Tl2SnCl6 [Fm-3m], +1.5% biaxial strain in the (001) plane | HSE06@PBE | computed band gap Eg: 3.43 eV
Cr2GaC MAX phase, -1% biaxial strain in the (0001) plane | optPBE-vdW | density of states within about 0.2 eV of the Fermi energy: 0.860 states/eV per atom | E_strain: 2.064 meV/atom | direction-averaged in-plane stress σip (positive for tension): -3.097 GPa
MnNi2Sb [#123] | SOGGA11 | density of states within about 0.4 eV of the Fermi energy: 0.815 states/eV per atom | maximum local spin moment: 3.167 Bohr magnetons
Al3Se2 [#166] | hybrid DFT (HSE06) | density of states within about 0.2 eV of the Fermi energy: 0.238 states/eV per atom
Sc3Sn [#221] | DFT (r2SCAN) | bulk elastic modulus: 67 GPa
LiMnAu2 [#225] | DFT (PBEsol) (remark: doubtful) | bulk elastic modulus: 105 GPa
NiPdSn2O8 [#44] | hybrid DFT (HSE06) (remark: doubtful) | computed band gap Eg: 1.19 eV
LiSr2AgP2 [#38] | TASK | computed band gap Eg: 1.32 eV
Lu2RhCuGe4 [#38], -3% uniaxial strain along [010], other dimensions held | DFT (PBEsol) | density of states within about 0.2 eV of the Fermi energy: 0.293 states/eV per atom | E_strain: 6.762 meV/atom | σ_uniaxial (tensile > 0): -4.120 GPa
ordered Hf0.5Ti0.5MoO5 [#2], +2.4% uniaxial strain along [001], other dimensions held | DFT (r2SCAN) | ⟨dNN⟩: 1.805 angstrom | shortest Hf–X distance (X in the first shell): 2.045 angstrom | longest Hf bond length in the first coordination shell: 2.127 angstrom
Nb4Pd3PtSi8 [#121] | PET-OMat-S (machine-learned potential) | ΔEf: -0.50 eV atom⁻¹
CaRhCoP2 [#119], +0.75% biaxial strain in the (100) plane | N12 | density of states within about 0.2 eV of the Fermi energy: 0.636 states/eV per atom | spin polarisation near the Fermi level: 13.52 % | maximum local spin moment: 0.478 Bohr magnetons
Sr2CoPt3Si4 [#115] | r2SCAN+rVV10 | magnetization M: 0.11 μ_B/atom
Sc5Co4Ga [#123], +1.6% uniaxial strain along [100] | SevenNet-l3i5 (machine-learned potential) | atomic volume: 16.2 Å^3/atom
In2HfCl6 [#164] | r2SCAN+rVV10 | atomic volume: 26.7 Å^3/atom
TiRh2Al5 [#8] | TM (remark: doubtful: it includes the strain energy of another functional's geometry) | ΔEf: -0.51 eV atom⁻¹
C4H4O2 [P21], +2% biaxial strain in the (001) plane | EV93 | computed smallest valence-to-conduction band gap at the same k-point: 3.747 eV
NbMo15 [#221] | DFT (PBEsol) | computed band gap Eg: 0.00 eV
rock-salt YAs [Fm-3m] | DFT (r2SCAN) | atomic volume: 24.7 Å^3/atom; vs experiment: volume = 24.21 Å³/atom (diffraction)
Ti3Co2Cu2Al [#25] | DFT (PBEsol) | ΔEf: -0.19 eV atom⁻¹
Si2H2Cl4 [#14] | HSE06+D3 | computed smallest valence-to-conduction band gap at the same k-point: 5.863 eV
C2H4P4 [#9], at 3 GPa | MGGAC | hole effective mass mh* harmonically averaged over directions: 1.230 m_e
HgZnO2 [R-3m], -2.4% biaxial strain in the (10-10) plane, other dimensions held | DFT (PBEsol) (remark: doubtful) | hole effective mass mh* harmonically averaged over directions: 1.186 m_e
Pt5PdSe12 [#12] | r2SCAN+D3(BJ) | atomic volume: 21.7 Å^3/atom
Ti2Ir2Co2ZnAl [#115] | r2SCAN+rVV10 | density of states within about 0.2 eV of the Fermi energy: 0.314 states/eV per atom | spin polarisation near the Fermi level: 72.65 % | maximum local spin moment: 1.071 Bohr magnetons
ZrIrSi [#189] | PET-MAD-S 1.6 (machine-learned potential) | atomic volume: 16.6 Å^3/atom
TaPd [#129] | vdW-DF3-opt1 | density of states within about 0.2 eV of the Fermi energy: 0.579 states/eV per atom | mean Fermi speed: 4.389 10⁵ m/s | shear modulus (VRH average): 63.81 GPa | VRH Young's modulus: 174.8 GPa | single-crystal elastic constant C11: 263.1 GPa | single-crystal elastic constant C12: 237.8 GPa
V4MoSi3 [I4/mcm] | DFT (PBEsol) | density of states within about 0.4 eV of the Fermi energy: 0.711 states/eV per atom
CrAuPd6 [#123] | DFT (PBEsol) (remark: not the ground state) | magnetization M: 0.31 μ_B/atom
Ti2Fe2Rh2SiAl [#115] | PET-OMat-S (machine-learned potential) (remark: without LO-TO splitting) | highest phonon wavenumber at q = 0 (without LO–TO splitting): 410 1/cm
Nb2SiC [#194] | SevenNet-l3i5 (machine-learned potential) | atomic volume: 14.2 Å^3/atom
TiO2 [#40], on the lattice of GeO2 | DFT (PBEsol) (remark: doubtful) | effective mass of electrons: 2.27 m_e; vs experiment: unstrained TiO2 (anatase, I41/amd): electron mass = 1 m_e (smallest effective mass, slightly oxygen-deficient)